CoAgAl₂ (P4/mmm), opposite spins on successive (001) layers by DFT-PBEsol => cell volume per atom 13.7 Å³ per atom
NaMnAs (P4/nmm) by DFT-PBE => cell volume per atom 19.9 Å³ per atom; vs measured: volume = 20.87 Å³/atom (diffraction)